Simulation summary

According to r²SCAN, a neutral P-on-Ga antisite in GaAl3PAs3 (Pmm2) (32-atom cell) has a mean outward shift of the defect site's first shell of neighbours of 0.059 Å and a largest shift of a host atom of 0.133 Å.

At the r²SCAN level, a gold dopant on a cobalt site (site 1 of 3) in orthorhombic Hf2Co5B4 (Fmmm, #69) (1 in 15) shows a density of states within about 0.4 eV of the Fermi level of 0.491 states/eV per atom.

At the PBEsol level, a lutetium dopant on a tantalum site in tetragonal ditantalum silicide (I4/mcm, #140) (1 in 16) shows a density of states within about 0.4 eV of the Fermi level of 0.585 states/eV per atom.

At the LDA level, a nitrogen dopant on a sulfur site in famatinite (Cu3SbS4) (25% N) shows a density of states within about 0.4 eV of the Fermi level of 0.502 states/eV per atom.

At the HISS level, a monoclinic cobalt phosphoselenide(100) slab (P21/c, #14) (16.6 Å film) shows a theoretical band gap of 1.24 eV.

According to HISS, a neutral Rh vacancy in LaRuRhAs2 (I-4m2) (25-atom cell) has a density of states within about 0.4 eV of the Fermi level of 0.339 states/eV per atom.

According to PET-MAD-S 1.6 (machine-learned potential), monoclinic Sr2NiPt5Ga8 (Cm, #8) (middle pair) has an interaction energy of the pair (negative for attraction) of -0.355 eV.

According to r²SCAN, a neutral mercury-on-tin antisite in monoclinic Cu2HgSnSe3Te (Cm, #8) (32-atom cell) has a density of states within about 0.4 eV of the Fermi level of 0.358 states/eV per atom.

According to rev-vdW-DF2, a trigonal RhPd(11-20) slab (P3m1, #156) (6.8 Å film) (remark: doubtful) has a density of states within about 0.2 eV of the Fermi level of 1.859 states/eV per atom.

At the HSEsol level, a 2D sheet of monoclinic RhTeCl (C2/m, #12) (1 layer) shows a theoretical smallest direct gap of 2.238 eV. In the lab, bulk RhTeCl (C2/m) shows a band gap of 0.7 eV (295 K, transmission EELS excitation onset).

According to HSE06, a tetragonal CeIrGe3(100) slab (I4mm, #107) (4.4 Å film) has a density of states within about 0.2 eV of the Fermi level of 0.481 states/eV per atom, a spin polarisation near the Fermi level of 3.70 % and a largest spin moment on one atom of 0.984 μB.

According to PBEsol, a tetragonal USiSe(100) slab (I4/mmm, #139) (7.7 Å film) has a work function of 4.03 eV.

According to r²SCAN, orthorhombic Bi2SbTe4 (Imma, #74) has a density of 7.031 g/cm³, a mean distance to the nearest neighbour of 3.127 Å, a mean distance from Bi to its 6 nearest neighbours of 3.152 Å and a mean distance from Sb to its 6 nearest neighbours of 3.142 Å.

At the WC level, LaGa3Al4O12 (Cm) (remark: doubtful: it includes the strain energy of another functional's geometry) shows an energy of mixing from LaAlO3 and GaAlO3 in the P21/m structure of 82.79 meV/atom.

At the r2SCAN+rVV10 level, Au substituting for Cu in Cu6GaO8 (I4/mmm) (1 in 12) shows a density of states within about 0.4 eV of the Fermi level of 0.418 states/eV per atom.

At the HSE06 level, triclinic ordered NaInAs0.5P0.5 (P-1, #2) shows an elastic Debye temperature of 222.3 K.